DFT results

We ran LAK on perovskite barium zirconium sulfide (Pnma, #62) and found that its average volume per atom is 25.8 A^3/atom.
We ran vdW-DF-cx on hexagonal Cs₂W₃O₁₂Te (P6₃, #173) and found that its average volume per atom is 16.0 A^3/atom. Experiment gives it a volume of 16.03 Å³/atom (296 K, diffraction).
We ran vdW-DF3-opt2 on FeB-type NiY and found that its average volume per atom is 19.6 A^3/atom. In the lab, it shows a volume of 20.34 Å³/atom (diffraction).
When defect chalcopyrite mercury indium selenide is calculated with rVV10, the average volume per atom is 29.9 A^3/atom. In the lab, HgIn2Se4 (I-4) shows a volume of 28.00 Å³/atom (diffraction).
When monoclinic chromium(II) fluoride (P2₁/c, #14) is calculated with r2SCAN, the average volume per atom is 13.0 A^3/atom. When it is measured, the volume is 12.96 Å³/atom (diffraction).
We ran r2SCAN+rVV10 on orthorhombic thallium lead iodide (Cmcm, #63) and found that its average volume per atom is 40.6 A^3/atom. Measurements on it find a volume of 40.81 Å³/atom (diffraction).
When pyrophanite (manganese titanate) is calculated with PBE0, the average volume per atom is 10.8 A^3/atom. When it is measured, the volume is 10.89 Å³/atom (diffraction).
When CdI2-type titanium dichloride is calculated with optB88-vdW, the average volume per atom is 20.5 A^3/atom.
When chalcopyrite magnesium silicon phosphide (I4̄2d, #122) is calculated with HSE06+D3, the average volume per atom is 20.0 A^3/atom. Experiment gives it a volume of 20.65 Å³/atom (diffraction).
We ran rev-vdW-DF2 on antifluorite sodium selenide and found that its average volume per atom is 26.2 A^3/atom. In experiments on it, the volume is 26.31 Å³/atom (diffraction).
When Heusler SnCuRh₂ (Fm3̄m, #225) is calculated with LDA, the average volume per atom is 14.0 A^3/atom. When SnCuRh2 (Fm-3m) is measured, the volume is 14.51 Å³/atom (diffraction).
When B2 IrSc (Pm3̄m, #221) is calculated with optB88-vdW, the average volume per atom is 16.7 A^3/atom. In the lab, it shows a volume of 16.48 Å³/atom (diffraction).